DFT results

formula	symmetry	system	method	remark	result	observed
rocksalt TlI	-	(001) biaxial strain, ε = +0.5%	WC	-	volume 40.6 Å³ per atom	unstrained TlI (Pm-3m): volume 36.99 Å³/atom (diffraction)
BaHfPCl	No. 160	-	PW91	-	volume 25.5 Å³ per atom	-
Zr2TiSnS8	No. 10	+1.5% strain along the [100] axis, no transverse cell relaxation	LDA	-	density of states within about 0.4 eV of the Fermi level 0.154 states/eV per atom; energy relative to the unstrained cell 2.060 meV/atom; uniaxial stress, positive in tension 2.058 GPa	-
Gd3Ni6Ga2	No. 229	-	PBE+U	-	net moment 2.02 μB per atom	-
Rb4SnPtBr12	P-3m1	-	PBEsol	doubtful	hole mass (harmonic mean over directions) 1.530 m_e	-
ordered W0.75Mo0.25Se2	No. 44	(010) biaxial strain, ε = -0.8%	PBE+D3(BJ)	-	lattice constant a 3.254 Å; lattice constant b 25.62 Å; lattice constant c 5.637 Å; density 9.039 g/cm³; mean distance to the nearest neighbour 2.529 Å; shortest distance from W to its first shell of neighbours 2.525 Å	-
BaPbHf2O6	No. 25	under uniaxial strain of +1.6% in the [001] direction	PBEsol	-	longest distance from Ba to its first shell of neighbours 3.091 Å; mean transverse strain -0.378 %	-
CoPd	No. 187	-	PBE	-	volume 13.4 Å³ per atom	-
ordered WS1.25Te0.75	No. 6	under 2 GPa	PBE+D3(BJ)	-	volume 19.2 Å³ per atom	-
In2Ga2PAs3	R3m	-	PBEsol	-	energy of formation -0.24 eV per atom	-
ordered Ge0.125Si0.875	No. 121	-1.5% biaxial strain in (001), no Poisson relaxation	PBE	-	calculated band gap 0.39 eV	-
WMoS2Se2	Cm	+3.6% uniaxial strain along [001]	GFN1-xTB (tight binding)	-	volume 18.5 Å³ per atom	-
ordered PbZr0.5Ti0.5O3	No. 25	-	r2SCANh	-	calculated smallest direct gap 3.462 eV	-
AuNi3Sn4	No. 12	-	PBE	-	volume 18.9 Å³ per atom	-
Sc3InAlN5	I4mm	-	PBE	-	mean electron mass 0.25 electron masses	-
TaMoS4	No. 187	-	revPBE	doubtful: it includes the strain energy of another functional's geometry	energy of formation -0.84 eV per atom	-
LaLuAl2O6	No. 155	-	SevenNet-l3i5 (machine-learned potential)	-	volume 10.6 Å³ per atom	-
Ca2AlTaO6	I4/m	-	RPBE	-	hole mass (harmonic mean over directions) 1.911 m_e	-
La2SbO2	No. 139	-	PBEsol	-	density 6.446 g/cm³; mean distance to the nearest neighbour 2.599 Å; lattice constant a 4.005 Å; lattice constant c 13.86 Å; mean distance from the Sb site to its 20 nearest neighbours 3.847 Å	a = 4.067, c = 13.705 Å (anti-ThCr2Si2 type tetragonal, powder)
MgZn4CuO6	No. 156	-	PBE	-	volume 12.2 Å³ per atom	-
NbPBr	No. 156	-	PBE+D3(BJ)	-	volume 20.0 Å³ per atom	-
Zr2TiC	No. 194	(0001) biaxial strain, ε = -1.6%	PBEsol	-	strain normal to the (0001) plane 1.143 %	-
shandite Co3Sn2S2	-	ferromagnetic	PBE	-	net moment 0.14 μB per atom	Co3Sn2S2 (R-3m): saturation moment per atom 0.1286 μB (single crystal, 2 K, SQUID magnetometry)
GeSb2Te4	-	two-dimensional crystal	PBE	-	energy of formation -0.10 eV per atom	-